DFT results

orthorhombic Ni$_{17}$Nb [Amm2], small pair separation | DFT-r2SCAN | mean density of states in a window of roughly ±0.4 eV centred on E$_F$ 1.326 states/eV per atom | spin polarization ratio near the Fermi energy -64.85 % | net μ$_{spin}$ per cell 17.25 μB | largest on-site spin moment 0.712 μB
In2HfSe3 [P21/m], sheet, 1 layer | rVV10 | formation energy -0.72 eV per atom
trigonal Al$_3$Cu$_2$ [P-3m1], Zr$_{Al}$ (6-fold site), sublattice concentration 1/27 | r2SCAN+SOC (remark: doubtful: it includes the strain energy of another functional's geometry) | ΔE$_{sub}$ 1.12 eV
yttrium disilicide, (110)-oriented film, thickness ≈ 8 Å, Sc substituted for the outermost Y | DFT-r2SCAN | WF 4.02 eV
Cu2CdSiS4 [Pmn21] | B3PW91 | calculated widest gap in the density of states around E$_F$ 2.649 eV | calculated E$_{LUMO}$ − E$_{HOMO}$ 2.649 eV [lab value: band gap 2.52 eV (powder, UV/Vis/NIR diffuse reflectance)]
CuSnSb [F-43m], (110) surface, 11.4 Å film | r2SCAN+SOC | surface energy γ 0.43 J m⁻²
Rb3PtO4 [I4/mmm], neutral O vacancy, 32-atom cell | HSE12s (remark: doubtful: the run may have ended in a false, metastable or unconverged electronic or spin state) | mean density of states in a window of roughly ±0.4 eV centred on E$_F$ 0.446 states/eV per atom
rhombohedral CrCsSe$_2$ (11-20) [R-3m], 9.6 Å thick film | HISS | EA 2.60 eV
rhombohedral ZnAgPt$_2$Sc$_4$ (11-20) [R-3m], 9.3 Å thick film | DFT-r2SCAN | average nearest-neighbor distance ⟨d$_{NN}$⟩ 2.738 Å | slab thickness between the outermost nuclei 7.152 Å | minimum interatomic distance 2.621 Å
monoclinic indium pyrosilicate [C2/m], W$_{In}$, sublattice concentration 1/6 | DFT (LDA) | net μ$_{spin}$ per cell 2.926 μB
orthorhombic ScGe$_3$ [Cmcm], neutral V$_{Ge}$ (site 2 of 3), germanium-rich, 32 atoms/cell | DFT-PBEsol | defect formation enthalpy ΔH$_f$ 1.48 eV
Mo2W2Pd7Pt [Pmm2] | PET-OMat-S (machine-learned potential) | mean atomic volume 15.2 A^3/atom